Computed values

VW2NbO8 in Pmmm by MS2 (remark: doubtful) => density of states within about 0.4 eV of the Fermi level 0.508 states/eV per atom
SnSSe in C2/m, sheet, 2 layers by PBE+D3(BJ) => calculated band gap 0.82 eV [measured: SnSSe (alloy, P-3m1): band gap 1.59 eV (nanostructure, diffuse reflectance)]
TaWC2 in Pmm2 by DFT-PBEsol => density of states within about 0.4 eV of the Fermi level 0.539 states/eV per atom
TiB in Pnma by DFT-PBEsol => density of states within about 0.4 eV of the Fermi level 0.547 states/eV per atom